First-principles data

KLiTlP (R3m) | PBEsol+D3(BJ) | compression modulus: 28 GPa
orthorhombic ordered Sc0.6In0.2Ga0.2N (Imm2, No. 44), -1.5% (001) biaxial strain | MACE-MPA-0 (machine-learned potential) | strain energy per atom: 6.961 meV per atom | mean in-plane stress σ∥ (positive = tensile): -6.654 GPa
monoclinic PbSn4HgSe6 (P2/m, No. 10) | LAK (remark: doubtful: it includes the strain energy of another functional's geometry) | enthalpy of formation: -0.3 eV atom⁻¹
monoclinic Fe2Ir4Pt3 (C2/m, No. 12) | PET-OMat-S (machine-learned potential) (remark: not the ground state) | lowest ω_opt(Γ) (< 0 if imaginary): 83.18 cm-1
trigonal ordered Mg0.5Cd0.5S (P3m1, No. 156), -1% (10-10) biaxial strain | PET-OMAD-S (machine-learned potential) | strain energy per atom: 1.055 meV per atom | mean in-plane stress σ∥ (positive = tensile): -0.723 GPa
tetragonal NbMoAl6 (P4/mmm, No. 123), -1.5% strain applied along the [001] axis | HSEsol | DOS near EF (about ±0.2 eV): 0.312 states/eV per atom | strain energy per atom: 3.349 meV per atom | uniaxial normal stress (compression negative): -4.595 GPa
tetragonal CaPb4Se5 (I4/m, No. 87) | hybrid DFT (HSE06) | calculated minimum direct band gap: 1.599 eV | median of the optical transition energies: 3.634 eV
KSc2NbO6 (R3) | HSE06+BSE | lowest direct exciton binding energy: 0.896 eV | energy of the first bright exciton: 4.389 eV | threshold energy for strong absorption (10 per micrometer): 4.391 eV | spectral reflectance at 589 nm: 13.96 % | refractive index at a wavelength of 589 nm: 2.193
rhombohedral Pt5Ni3 (R-3m, No. 166) | SevenNet-0 (machine-learned potential) (remark: without LO-TO splitting) | ω_max(Γ): 219 cm-1
monoclinic Y2WMoSi2C (Cm, No. 8) | SOGGA | DOS near EF (about ±0.2 eV): 0.270 states/eV per atom
monoclinic TlFeSe2 (C2/m, No. 12) | DFT (r2SCAN) (remark: not the ground state; doubtful) | unit cell dimension a: 12.03 Å | cell length b: 5.252 Å | c lattice constant: 7.059 Å | volumetric mass density: 7.080 g/cm^3 | average nearest-neighbor distance: 2.464 Å | lattice parameter β (conventional cell): 118.3 deg; vs experimental value: a = 11.968, b = 5.48, c = 7.095 Å (powder X-ray diffraction, on the paper's own axes)
orthorhombic lead scandium tantalum oxide (Pmm2, No. 25), fixed Pb2FeTaO6 cell | DFT (PBEsol) | calculated VBM–CBM gap: 2.2 eV
rhombohedral CdAsP (R3m, No. 160) | PET-OMAD-S (machine-learned potential) | lowest ω_opt(Γ) (< 0 if imaginary): 59.71 cm-1
triclinic ordered SnS1.5Se0.5 (P-1, No. 2), -1.2% (001) biaxial strain | r2SCAN+D3(BJ) | longest Se–neighbour distance in the first coordination sphere: 2.690 Å | perpendicular strain ε⊥ along the (001) normal: 0.581 %
tetragonal ordered Ba0.5Sr0.5Ca2PBi (P4mm, No. 99), ordering with P4mm symmetry, 0% of pairs unlike | DFT (PBEsol) | mean atomic volume: 35 Å^3/atom
trigonal In2Al4N3As3 (P3m1, No. 156) | DFT (r2SCAN) | mean atomic volume: 18 Å^3/atom
orthorhombic Ag2GeS2Te (Imm2, No. 44), shear strain of +1.5% between the [001] and [100] directions | hybrid DFT (HSE06) | average nearest-neighbor distance: 2.387 Å | shortest center-to-vertex distance in the Te coordination polyhedron: 2.653 Å | longest Te–neighbour distance in the first coordination sphere: 2.851 Å
monoclinic Ru4PtNi (Cm, No. 8), ordering with Cm symmetry, 50% of pairs unlike | hybrid DFT (HSE06) | calculated VBM–CBM gap: 0.0 eV
TiPtRu2 (P21/m) | DFT (PBEsol) | DOS near EF (about ±0.2 eV): 0.975 states/eV per atom
rhombohedral Zr2TiS3Se3 (R3, No. 146) | r2SCAN+D3(BJ) | electron effective mass: 0.66 m_e
orthorhombic Mn3Sn2 (Pnma, No. 62) | PBEsol+DMFT | highest long-lived on-site d-electron moment in the paramagnetic (PM) phase: 2.739 μ_B | largest instantaneous d-electron local moment: 3.103 μ_B
ZrV2NiSi2 (R-3m) | DFT (r2SCAN) | enthalpy of formation: -0.1 eV atom⁻¹
triclinic C30H16N9 (P-1, No. 2) | r2SCAN+D3(BJ) | enthalpy of formation: 0.1 eV atom⁻¹
tetragonal Fe8Ag (I4/mmm, No. 139), -3.6% (001) biaxial strain | EV93 | DOS near EF (about ±0.2 eV): 0.698 states/eV per atom | DOS spin polarization near EF: -46.50 % | highest spin moment of any atom: 2.558 μ_B
orthorhombic Ir3Co4 (Immm, No. 71), P = 9 GPa | BEEF-vdW | magnetic moment per atom: 0.7 μB per atom
rock salt indium monoarsenide (Fm-3m, No. 225) | DFT (LDA) | mean atomic volume: 22 Å^3/atom; vs experimental value: InAs (F-43m): volume 27.79 Å³/atom (diffraction)
SnGe5N8 (F-43m), on the lattice of SnSi5N8 | hybrid DFT (HSE06) | average nearest-neighbor distance: 1.862 Å | avg. 1NN shell distance (Ge site): 1.896 Å
rhombohedral Al6Se3S2 (R-3m, No. 166), fixed In6Se3S2 cell | DFT (r2SCAN) | DOS near EF (about ±0.4 eV): 0.187 states/eV per atom
alpha-perfluoromethane, P = 8 GPa | r2SCAN+D3(BJ) | calculated VBM–CBM gap: 11.5 eV
rhombohedral LaHI2 (R3m, No. 160) | r2SCAN+D3(BJ) | second-order elastic constant C13: 6.29 GPa | second-order elastic constant C33: 26.91 GPa | second-order elastic constant C44: 6.29 GPa | Poisson's ratio (Hill): 0.240
monoclinic C7H5F2NO (P21, No. 4), P = 4 GPa | rVV10 | mean atomic volume: 8 Å^3/atom; vs experimental value: C7H5F2NO (P21) at ambient pressure: volume 10.34 Å³/atom (123 K, diffraction)
Cd3HgSeS3 (Ima2) | MACE-MPA-0 (machine-learned potential) | mean atomic volume: 27 Å^3/atom